Simulation summary

At the r2SCAN level, rhombohedral NaSb(BO3)2 (R-3) shows an atomic volume of 10.7 Å³ per atom.
At the r2SCAN level, orthorhombic CsMoAsO6 (Ima2) shows an atomic volume of 13.7 Å³ per atom.
According to r²SCAN+rVV10, BaSbSe2F (P21/m) has an atomic volume of 26.2 Å³ per atom. Experimentally, BaSbSe2F (P-1) has a volume of 26.88 Å³/atom (293 K, diffraction).
At the r2SCAN level, hexagonal Ta3AsTe3 (P6_3/m) shows an atomic volume of 23.9 Å³ per atom.
At the r2SCAN level, tetragonal potassium tetrafluoroargentate(III) (I4/mcm) shows an atomic volume of 16.4 Å³ per atom. Experimentally, it has a volume of 16.17 Å³/atom (diffraction).
According to rev-vdW-DF2, ThSiTe (I4/mmm) has an atomic volume of 26.4 Å³ per atom.
According to r²SCAN+rVV10, orthorhombic strontium bromide iodide (Pnma) has an atomic volume of 33.0 Å³ per atom.
At the r2SCAN level, K2ZrO3 (Cmcm) shows an atomic volume of 17.9 Å³ per atom. Measurements on K2ZrO3 (Pnma) find a volume of 18.20 Å³/atom (diffraction).
According to r2SCAN, ThCr2Si2-type LaPd2As2 has an atomic volume of 19.6 Å³ per atom.
At the PBE level, NaCu4S3 (Cmcm) shows an atomic volume of 17.5 Å³ per atom.
According to r2SCAN, trigonal K2Rh3S6 (P-31m) has an atomic volume of 21.7 Å³ per atom.
At the r2SCAN level, tetragonal HfCuAl2 (P4/mmm) shows an atomic volume of 15.8 Å³ per atom.
At the r2SCAN level, KBaCu2As2 (P-3m1) shows an atomic volume of 24.9 Å³ per atom.
At the r2SCAN level, orthorhombic LiN (Pmmm) shows an atomic volume of 9.0 Å³ per atom.
According to r2SCAN, cubic LiSrAlH6 (F-43m) has an atomic volume of 11.1 Å³ per atom.
According to r²SCAN+rVV10, anti-CdI2-type dititanium oxide has an atomic volume of 12.0 Å³ per atom.